Calculated properties

* AlFe3Mn2 (No. 65), (131) facet: r2SCAN meta-GGA work function Φ 4.65 eV
* TiCo2Si (No. 225): the RPA on formation and cohesion (on r²SCAN's orbitals) (remark: from ferromagnetic hcp Co and hcp Ti) energy of formation from the elements within the RPA -0.539 eV per atom; vs measured: formation enthalpy -245.6 kJ/mol (powder, 298 K, high-temperature direct synthesis calorimetry)
* cadmium diarsenide (No. 98): an optimally tuned hybrid with spin-orbit coupling theoretical band gap 0.90 eV; vs measured: band gap 1.0 eV (tetragonal)
* Pb3GeTe4 (No. 221), (110) facet: r²SCAN+rVV10 (remark: perhaps lowered by a distortion) γ_surf 0.37 J/m^2
* SbSiTe3 (No. 148): evGW0 theoretical band gap 1.06 eV; vs measured: band gap 0.6 eV (powder, optical absorption edge)
* tetragonal potassium azide (No. 140): r2SCAN meta-GGA crystal density 2.06 g cm⁻³, formation energy with respect to competing phases -30 meV per atom, cohesion energy 4.00 eV per atom; vs measured: density 2.038 g/cm³
* Hf3Si2 (P4/mbm): revTPSS net magnetization 0.00 μB per atom
* Ni2Hf2Si3 (No. 63): r2SCAN meta-GGA incompressibility 180 GPa